PET-MAD-S 1.6 (machine-learned potential) gives NiAs-type PtSn (space group P6₃/mmc) (uniaxially strained by -1% along [0001]) a strain energy of 1.778 meV atom⁻¹ and an axial stress under uniaxial loading (tensile positive) of -2.794 GPa.
LDA (VWN) predicts that Sc₂MgTl intermetallic (space group Fm3̄m) (in the Li₂MgTl lattice) has a N(E) within ~0.2 eV of EF of 0.958 states/eV per atom and an average vF of 1.666 10⁵ m/s.
PET-MAD-S 1.6 (machine-learned potential) gives Cd₂HgS₂Se (space group Imm2) a B0 of 55 GPa.
HSE06@PBE gives silicon dioxide (space group Cmce) (uniaxially strained by +0.5% along [010]) a calculated direct gap Eg,dir of 7.190 eV. Experiment gives unstrained SiO2 (P42/mnm) an optical gap of 8.75 eV (single crystal, 290 K, optical absorption threshold).
r²SCAN gives Pt (space group Fm-3m) a N(E) within ~0.2 eV of EF of 1.748 states/eV per atom, an average vF of 4.362 10⁵ m/s, a polycrystalline shear modulus in the Voigt-Reuss-Hill approximation of 48.91 GPa, a Hill-averaged Young's modulus of 138.5 GPa, an elastic stiffness constant C11 of 329.8 GPa and an elastic stiffness constant C12 of 244.9 GPa. When Pt (Fm-3m) is measured, the shear modulus is 61 GPa (fcc, commercial purity), the Young's modulus is 167 GPa (polycrystal, drawn), the C11 is 346.7 GPa (cubic, single crystal) and the C12 is 250.7 GPa (single crystal, 300 K).
r²SCAN+rVV10 gives cadmium tin oxide (CdSnO₂) (space group P4/nmm) (at p = 1.5 GPa) an electron effective mass of 0.47 m_0.
GGA-PBEsol gives AuCu3-type ScIn₃ (space group Pm3̄m) a N(E) within ~0.2 eV of EF of 0.514 states/eV per atom and an average vF of 5.755 10⁵ m/s.
PBE+D3(BJ) gives LiInO2 (space group P4/nmm) (-1.5% biaxial strain in the (001) plane) (remark: without LO-TO splitting) a highest optical phonon frequency at Γ of 707 cm-1.